Computed values

* Bi2Te3, sheet, +2% biaxial strain in its plane: PET-OMat-S+D3(BJ) (machine-learned potential) energy relative to the unstrained cell 4.877 meV/atom, mean in-plane stress, positive in tension 1.161 N/m
* CrCoB2 (Amm2): PET-OMat-S (machine-learned potential) lowest optical phonon at the zone centre (negative if imaginary) 238.4 cm⁻¹
* Ti5Mn2Os21 (P-3m1): DFT (PBE) lattice constant a 5.457 Å, lattice constant c 15.54 Å
* GaAl3O6 (R-3), R-3 ordered phase, 50% dissimilar pairs: DFT (PBEsol) energy relative to the R3 order 3.243 meV/atom
* KLiAu2S2 (Amm2): DFT (PBE) (remark: doubtful) mean electron effective mass 0.46 m_e
* Sn2Ge3Si3 (Pm), -2.4% equibiaxial strain in (001): r2SCAN meta-GGA lattice constant a 6.944 Å, lattice constant b 4.007 Å, lattice constant c 7.182 Å, density 4.736 g/cm³, mean distance to the nearest neighbour 2.427 Å, shortest distance from Sn to its first shell of neighbours 2.509 Å
* CoAgSb4 (P21/c): vdW-DF-cx calculated band gap 0.0 eV
* BaB6 (Pm-3m), -3.6% equibiaxial strain in (110): PBE+D3(BJ) volume 10 Å³/atom; vs observed: unstrained BaB6 (Pm-3m): volume 11.11 Å³/atom (diffraction)
* GaAlAsSb (R3m), +1.5% [1-100]/[11-20] shear strain: HSE06@PBE calculated smallest direct gap 0.985 eV
* Fe (Fm-3m): DFT-LDA (remark: doubtful) elastic constant C44 289.1 GPa, Poisson's ratio (Hill average) 0.251, longitudinal speed of sound in a polycrystal 8.059 km/s, transverse speed of sound in a polycrystal 4.644 km/s, elastic Debye temperature 720.7 K; vs observed: Fe (Im-3m): Poisson's ratio 0.293 (293 K, soft), longitudinal speed of sound 5920 m/s (acoustic wave velocities), transverse speed of sound 3.26 km/s (polycrystal), Debye temperature 464 K (300 K, from elastic constants)
* AgCuAu (I4mm): PET-OMAD-S (machine-learned potential) elastic constant C44 53.53 GPa, Poisson's ratio (Hill average) 0.372, longitudinal speed of sound in a polycrystal 3.754 km/s, transverse speed of sound in a polycrystal 1.697 km/s, elastic Debye temperature 231.0 K
* Hf3S4Se2, 2D sheet, uniaxial strain ε_yy = +1%, y in-plane and ⊥ shortest lattice vector: DFT (PBE) lattice constant a 3.680 Å, lattice constant b 19.31 Å, mean distance to the nearest neighbour 2.577 Å, height between the outermost atoms 3.280 Å, shortest distance from Hf to its first shell of neighbours 2.537 Å, longest distance from Hf to its first shell of neighbours 2.694 Å
* La4HfZr2O12 (R-3): DFT (PBEsol) lattice constant a 5.792 Å, lattice constant c 26.35 Å, density 7.213 g/cm³, mean distance to the nearest neighbour 2.131 Å, shortest distance from O to its first shell of neighbours 2.044 Å, longest distance from O to its first shell of neighbours 2.423 Å
* ScTe (Fm-3m): PET-OMAD-S (machine-learned potential) volume 24 Å³/atom; vs observed: ScTe (P63/mmc): volume 24.71 Å³/atom (293 K, diffraction)
* PtAl4 (Ccce): r2SCAN meta-GGA calculated band gap 0.0 eV
* CaBi2SnO6 (R-3), -1.5% biaxial strain in the (0001) plane: SCAN mean electron effective mass 0.53 m_e